{"compound": "HZO", "space_group": "#115", "system": "uniaxial [001] strain of +1%", "method": "WC", "hole mass (harmonic mean over directions) [m_e]": 1.269}
{"compound": "TaTiCo6", "space_group": "P-6m2", "method": "WC", "density of states within about 0.2 eV of the Fermi level [states/eV per atom]": 1.155}
{"compound": "Al2TaNbO8", "space_group": "Cm", "method": "WC", "lowest optical phonon at the zone centre (negative if imaginary) [cm⁻¹]": 106.8}
{"compound": "Ga3P2As", "space_group": "I-4m2", "method": "HSE06@PBE", "calculated smallest direct gap [eV]": 2.192}
{"compound": "Fe4SbAs", "space_group": "#99", "system": "biaxial ε∥ = -2.4%, (110) plane", "method": "PET-OMat-S (machine-learned potential)", "energy relative to the unstrained cell [meV/atom]": 10.10, "mean in-plane stress, positive in tension [GPa]": -4.645}
{"compound": "gallium phosphate", "space_group": "#82", "method": "PET-MAD-S 1.6 (machine-learned potential)", "volume [Å³ per atom]": 14.8, "observed": "GaPO4 (P3121): volume 12.74 Å³/atom (293 K, diffraction)"}
{"compound": "CuZn3O4", "space_group": "#156", "method": "MACE-MPA-0 (machine-learned potential)", "shear modulus (Hill average) [GPa]": 31.04, "Young's modulus (Hill average) [GPa]": 86.17, "elastic constant C11 [GPa]": 178.2, "elastic constant C12 [GPa]": 116.6, "elastic constant C13 [GPa]": 95.66, "elastic constant C33 [GPa]": 183.4}
{"compound": "CaIn2Si2", "space_group": "#99", "system": "biaxial ε∥ = +1%, (001) plane", "method": "PBEsol", "energy relative to the unstrained cell [meV/atom]": 1.404, "mean in-plane stress, positive in tension [GPa]": 0.979}
{"compound": "ZrSnS3Se", "space_group": "#156", "system": "biaxial ε∥ = -1.2%, (0001) plane", "method": "PBE+D3(BJ)", "volume [Å³ per atom]": 22.6}
{"compound": "Zr2SSe2Te", "space_group": "#156", "system": "uniaxial [1-100] strain of +2%", "method": "rev-vdW-DF2", "density of states within about 0.4 eV of the Fermi level [states/eV per atom]": 0.455}
{"compound": "Cd4Te3Se", "space_group": "P-43m", "method": "bond-order (force field)", "volume [Å³ per atom]": 32.3}
{"compound": "Cu6AuSn", "space_group": "#123", "method": "PBE", "density of states within about 0.2 eV of the Fermi level [states/eV per atom]": 0.328}
{"compound": "Li2TaNbO6", "space_group": "#12", "system": "uniaxial [100] strain of -2.4%", "method": "PBEsol", "volume [Å³ per atom]": 11.7}
{"compound": "InScN2", "space_group": "#156", "method": "PET-OMat-S (machine-learned potential)", "formation energy [eV per atom]": -0.85}
{"compound": "palladium silicide", "space_group": "#62", "method": "SevenNet-0 (machine-learned potential)", "formation energy [eV per atom]": -0.68, "observed": "Pd2Si (P-62m): formation enthalpy -240 kJ/mol (298 K)"}
{"compound": "PbMg2I6", "space_group": "#160", "method": "LDA", "electron effective mass [electron masses]": 0.52}
{"compound": "Ag2FCl", "space_group": "#123", "system": "same cell size and shape as Na2FCl", "method": "PBEsol", "remark": "doubtful", "density of states within about 0.2 eV of the Fermi level [states/eV per atom]": 0.027}
{"compound": "LiCoF4", "space_group": "#14", "system": "uniaxial [100] strain of -3%", "method": "PBE", "remark": "not the ground state", "largest spin moment on one atom [μB]": 2.937, "energy relative to the unstrained cell [meV/atom]": 1.751, "uniaxial stress, positive in tension [GPa]": -1.738, "observed": "unstrained LiCoF4 (P21/c): ordered moment 3.62 μB (for Co, 2 K, neutron powder diffraction)"}
{"compound": "Ta2VC2Si", "space_group": "#107", "method": "MACE-MPA-0 (machine-learned potential)", "lowest optical phonon at the zone centre (negative if imaginary) [cm⁻¹]": 68.72}
{"compound": "YLuAl6O12", "space_group": "#1", "method": "SevenNet-l3i5 (machine-learned potential)", "volume [Å³ per atom]": 11.2}
{"compound": "MnMoS3", "space_group": "#11", "method": "LDA", "remark": "not the ground state", "calculated band gap [eV]": 0.00}
{"compound": "NiCu2Zn", "space_group": "#123", "system": "uniaxial [001] strain of +3%", "method": "PBE", "remark": "without LO-TO splitting", "highest zone-center phonon [cm⁻¹]": 244}
{"compound": "Zn8S5Se3", "space_group": "P3m1", "method": "PBE", "volume [Å³ per atom]": 21.4}
{"compound": "Te2Ta2O9", "space_group": "#43", "system": "same cell size and shape as Te2V2O9", "method": "PBEsol", "calculated band gap [eV]": 2.62}